crystal  symmetry  system  method  result  observed
La3HfBi5  P63/mcm  -  r²SCAN+rVV10  formation enthalpy -0.99 eV per atom  -
Ta4GaSi  P4/nbm  -  r²SCAN  shear modulus G 131 GPa; elastic modulus (E) 328 GPa  -
cubic Mo₃Pt₂N  P4₁32, no. 213  -  r²SCAN  cell volume per atom 13.4 Å³ per atom  -
cubic Sc₂O₃  Ia3̄, no. 206  -  r²SCAN+rVV10  ρ 3.88 g/cc; formation energy with respect to competing phases -886 meV/atom; cohesive energy Ec 7.31 eV per atom  density 3.864 g/cm³ (cubic, 298 K), cohesive energy 7.03 eV per atom (with the zero-point motion left in, extrapolated to 0 K, from enthalpies of formation and atomisation)
triclinic Sr₃HgGa₈(SeO₃)₁₆  P1, no. 1  -  HSE  magnetic moment 0.00 Bohr magnetons per atom  -
monoclinic CsNdW₂O₈  C2/c, no. 15  -  r²SCAN  cell volume per atom 14.4 Å³ per atom  -
monoclinic Sb₅Se₅S₂  C2/m, no. 12  (311̄) slab  r²SCAN+D4  work function 4.18 eV  -
trigonal Pd₃P₂S₈  P3̄m1, no. 164  -  r²SCAN+rVV10  calculated minimum direct band gap 1.83 eV  -